Simulation summary

NbTiSi4 (space group Amm2), on the lattice of HfTiSi4 / DFT-PBEsol / nearest-neighbor distance averaged over all atoms 2.534 Å / average distance from the Nb site to its 10 nearest neighbors 2.739 Å
α-cristobalite silicon(IV) oxide (space group P4_12_12, No. 92), -0.75% (001) biaxial strain / rigid-ion Morse (force field) / volume 13.1 Å^3/atom [expt.: unstrained SiO2 (P41212): volume = 14.35 Å³/atom (diffraction)]